Simulation summary

compound  space group  case  expt.  method  remark  calculated energy band gap [eV]
V2FeC2  Cmc21  -  -  DFT (PBEsol)  -  0.00
ordered Ba0.5Sr0.5Al2S4  C222, No. 21  +2% biaxial strain parallel to (100), zero out-of-plane strain  -  SG4  -  3.88
Pd6SbTe2  I4mm, No. 107  ε_biax = +1% in the (001) plane  -  r2SCAN+rVV10  -  0.00
CsOsF6  R-3m, No. 166  +1% [1-100] uniaxial strain  -  DD-RSH-CAM  -  8.20
ZnWO4  P-1, No. 2  -  -  r2SCAN meta-GGA  -  3.23
Hf2CS MAX phase  -  ε_biax = -2% in the (0001) plane  -  BEEF-vdW  -  0.00
InAlSb2  R3m  -  -  rev-vdW-DF2  doubtful: the gap is so narrow that the bands may be crossed or inverted  0.14
Ta15Ru  Pm-3m, No. 221  10 GPa  -  PBEsol+DMFT  -  0.00
Rh2NiAl4  R-3m, No. 166  -  -  DFT-LDA  -  0.00
Mn3Se4  P6_3/m, No. 176  alternating spin-up and spin-down (0001) planes  -  HSE06 hybrid DFT  -  0.00
Au2HPSe4  P1, No. 1  -  -  LC-ωPBE  -  7.17
Ti2Cu3Ag3  Pmm2, No. 25  +2.4% biaxial strain parallel to (001), zero out-of-plane strain  -  r2SCAN meta-GGA  -  0.00
ordered Mg0.5Zn0.5Se  R3m, No. 160  ε_biax = +0.8% in the (10-10) plane  -  HSE06 hybrid DFT  -  2.60
YAl6BN8  P3m1, No. 156  -  -  DD-r2SCANH  -  4.55
CsY2F7  Cmmm, No. 65  -  -  TPSSh  -  8.38
C18H10Cl2O2S2  P-1, No. 2  -3.6% [100] uniaxial strain  unstrained C18H10Cl2O2S2 (P-1): optical gap = 2.08 eV (295 K, optical spectroscopy)  HISS  -  2.19